First-principles data

Task: estimate the PBE result for BaCdSbF (#129).
Answer: lattice parameter a 4.637 angstrom, c lattice constant 9.903 angstrom, crystallographic density Dx 6.092 g/cm3, average nearest-neighbor distance ⟨dNN⟩ 2.834 angstrom and closest atom–atom distance 2.705 angstrom
When BaCdSbF (P4/nmm) is measured, a = 4.579, c = 9.74 Å (200 K, diffraction).

Q: What does HSE06@PBE give for ordered Ga0.8Al0.2P(1 0 0) (#44) (film thickness 3.9 Å)?
A: The VBM depth below vacuum is 6.18 eV.

Task: estimate the PBEsol result for tetragonal lead titanium oxide.
Answer: mean clamped-ion dielectric constant 7.192 and mean long-wavelength refractive index 2.682
In the lab, it shows an electronic permittivity of 7 (300 K) and a refractive index of 2.75 (tetragonal, at 589 nm).

Q: What does PBE+D3(BJ) give for a (1 1 0) slab of aluminium antimonide (AlSb) (film thickness 13.2 Å)?
A: The EA is 4.12 eV.
In the lab, it shows an electron affinity of 3.6 eV (single crystal, (110) face, 300 K).